Calculated properties

Q: What does DFT-r2SCAN give for Nb5W (P-3m1)?
A: The atomic volume is 18 Å^3/atom.

Task: estimate the r2SCAN+U result for Mg3MoO6 (R3).
Answer: atomic volume 10 Å^3/atom

Q: What does DFT-r2SCAN give for Cu4CdIn (F-43m)?
A: The atomic volume is 14 Å^3/atom.

Task: estimate the DFT-r2SCAN result for ScNiSn (Pnma).
Answer: atomic volume 18 Å^3/atom
Experiment gives ScNiSn (Pnma) a volume of 18.03 Å³/atom (diffraction).

Task: estimate the DFT-r2SCAN result for La5Sc3O12 (P-1).
Answer: atomic volume 14 Å^3/atom

Task: estimate the DFT-r2SCAN result for LiMgNiPt (F-43m).
Answer: atomic volume 13 Å^3/atom

Task: estimate the r2SCAN+rVV10 result for K3AsSe3 (P2_13).
Answer: atomic volume 32 Å^3/atom

Q: What does DFT-r2SCAN give for Cs3CuPdS4 (Cmc21) (no spin)?
A: The atomic volume is 31 Å^3/atom.

Q: What does r2SCAN+rVV10 give for MgAl2GeAs4 (I-42m)?
A: The atomic volume is 24 Å^3/atom.

Q: What does r2SCAN+rVV10 give for SrCaPd10H (Cmmm)?
A: The atomic volume is 17 Å^3/atom.

Task: estimate the DFT-r2SCAN result for Li2NiO3 (C2/m).
Answer: atomic volume 8 Å^3/atom

Q: What does DFT-r2SCAN give for Sr2ScPd7P3 (I-4m2)?
A: The atomic volume is 18 Å^3/atom.

Q: What does DFT-r2SCAN give for Sm6Mn3Sb4O6 (Immm)?
A: The atomic volume is 21 Å^3/atom.

Task: estimate the r2SCAN+rVV10 result for ThNiSi (I4_1md).
Answer: atomic volume 19 Å^3/atom

Task: estimate the DFT-HSE06 result for CaGaAlO4 (P1).
Answer: atomic volume 13 Å^3/atom

Task: estimate the DFT-PBEsol result for LuMgInGa (Pmmm).
Answer: atomic volume 21 Å^3/atom

Q: What does r2SCAN+D4 give for mercury(II) bromide iodide (P4_2mc)?
A: The atomic volume is 37 Å^3/atom.

Task: estimate the r2SCAN+rVV10 result for NaSbSe2 (C2/c).
Answer: atomic volume 26 Å^3/atom

Q: What does DFT-r2SCAN give for ScZrH6 (Pm-3)?
A: The atomic volume is 7 Å^3/atom.

Q: What does r2SCAN+rVV10 give for Li2BiInSe4 (I-4m2)?
A: The atomic volume is 23 Å^3/atom.

Q: What does DFT-r2SCAN give for potassium hexafluorostannate (P4_2/mnm)?
A: The atomic volume is 19 Å^3/atom.

Task: estimate the DFT-r2SCAN result for Rh2MnAl (Fm-3m).
Answer: atomic volume 14 Å^3/atom

Q: What does DFT-r2SCAN give for ThTc2Si2 (I4/mmm)?
A: The atomic volume is 18 Å^3/atom.

Q: What does DFT-r2SCAN give for Sc2RhBi (Fm-3m)?
A: The atomic volume is 20 Å^3/atom.

Task: estimate the DFT-PBEsol result for post-perovskite CaRhO3.
Answer: atomic volume 11 Å^3/atom

Q: What does DFT-r2SCAN give for ScMgCd2 (Fm-3m)?
A: The atomic volume is 21 Å^3/atom.

Q: What does r2SCAN+rVV10 give for rubidium magnesium fluoride (P6_3/mmc)?
A: The atomic volume is 15 Å^3/atom.

Task: estimate the vdW-DF-cx result for ordered Hg0.5Cd0.5I2 (P-4m2).
Answer: atomic volume 40 Å^3/atom

Task: estimate the DFT-r2SCAN result for GdIr2Si2 (P4/nmm).
Answer: atomic volume 17 Å^3/atom

Task: estimate the optB86b-vdW result for gold(I) chloride (Cmme).
Answer: atomic volume 25 Å^3/atom

Task: estimate the DFT-HSE06 result for celestine (strontium sulfate).
Answer: atomic volume 13 Å^3/atom
When it is measured, the volume is 12.83 Å³/atom (diffraction).

Task: estimate the DFT-PBEsol result for CoAlSb (F-43m).
Answer: atomic volume 16 Å^3/atom